| formula | symmetry | case | functional | remark | cell volume per atom [Å^3/atom] | expt. |
|---|---|---|---|---|---|---|
| rhombohedral ordered Ba0.8Ca0.2S | R-3m | - | MACE-MPA-0 (machine-learned potential) | - | 31.6 | - |
| tetragonal AgAlS4Sn | I-4 | - | PBEsol+D3(BJ) | - | 22.0 | - |
| hexagonal calcium telluride | P63/mmc | - | CHGNet 0.3.0 (machine-learned potential) | - | 33.1 | CaTe (Fm-3m): volume 31.93 Å³/atom (diffraction) |
| La2Ag2Al | Immm | - | HSE06 | - | 25.9 | - |
| LaMg2Zn2 | I4/mmm | - | PBEsol | - | 22.3 | - |
| monoclinic MoSe6SnW | Cm | - | rVV10 | - | 23.7 | - |
| tetragonal AgTi4ZnZr6 | I4/mmm | - | PBEsol | - | 19.2 | - |
| NbOIBr2 | C2 | - | HSE06+D3(BJ) | - | 27.0 | - |
| SrZn2O3 | Immm | -4.5% biaxial strain in the (001) plane | r2SCAN | - | 11.8 | - |
| Rb2I2Br3Cl | R3m | - | PBEsol | - | 35.6 | - |
| CdO | R3m | - | r2SCAN | - | 16.5 | CdO (Fm-3m): volume 12.95 Å³/atom (diffraction) |
| La2SeSO6Cl2 | Pm | - | LDA | - | 21.9 | - |
| SiGe | Pmma | - | r2SCAN | - | 21.4 | - |
| NiAuAg2 | R3m | - | HSE06 | - | 16.3 | - |
| TiAl2 | P2/m | - | r2SCAN | - | 16.0 | TiAl2 (Cmmm): volume 16.09 Å³/atom (diffraction) |
| tetragonal MoSnW | I4/mmm | - | r2SCAN+rVV10 | - | 18.5 | - |
| Ag4CaAs2 | R-3m | - | HSE06 | - | 20.1 | - |
| tetragonal CdRu2Sc3 | P4/mmm | - | r2SCAN | - | 18.2 | - |
| Mg5S4Se | R3m | - | MACE-MPA-0 (machine-learned potential) | - | 24.1 | - |
| TiTaWAl | P4mm | - | r2SCAN | - | 16.4 | - |
| rhombohedral Bi2GeSeTe3 | R3m | +1.2% biaxial strain in the (11-20) plane | LDA | - | 29.8 | - |
| rhombohedral Ag6Al2Ca3Sr | R3m | - | PBEsol | - | 21.3 | - |
| tetragonal Au3V | I4/mmm | - | r2SCAN+rVV10 | not the ground state | 16.7 | - |
| tetragonal Al7Ba2Cu | P-4m2 | - | r2SCAN | - | 23.0 | - |
| Sr2PdCu | R3m | - | HSE06 | - | 32.9 | - |
| rhombohedral S3Se2Sn3Te | R3 | - | HSE06+D3(BJ) | - | 24.1 | - |
| tetragonal CuSb4Sn2Zn | I-4 | at 4.5 GPa | r2SCAN | - | 28.3 | - |
| cubic HfNiPtZn | F-43m | -1% biaxial strain in the (111) plane | MS-B86bl | - | 14.8 | - |
| cubic ReTa | Pm-3m | - | PBEsol | - | 16.0 | - |
| rhombohedral Al2As3Ga5P4 | R3m | - | GFN1-xTB (tight binding) | - | 22.6 | - |
| Cs2TiSe3 | Cmcm | -2% biaxial strain in the (010) plane | r2SCAN | - | 34.5 | - |
| monoclinic Ag2Ga2SSe3 | C2 | +0.8% biaxial strain in the (001) plane | PBEsol | - | 23.4 | - |